| Formula | Space group | Functional | Remark | ω_max(Γ) [cm^-1] | expt. |
|---|---|---|---|---|---|
| AlNbTiC | P6₃mc, #186 | PET-OMAD-S (machine-learned potential) | without LO-TO splitting | 661 | - |
| Ge₂CN₄ | Aea2, #41 | DFT-PBEsol | without LO-TO splitting | 2233 | - |
| calcium fluoride (CaF₂) | Fm3̄m, #225 | DFT-r2SCAN | without LO-TO splitting | 328 | highest zone-centre phonon = 320 cm⁻¹ (fluorite, Raman spectroscopy) |
| PbCo₂Ge₂ | P3̄m1, #164 | DFT-HSE06 | without LO-TO splitting | 337 | - |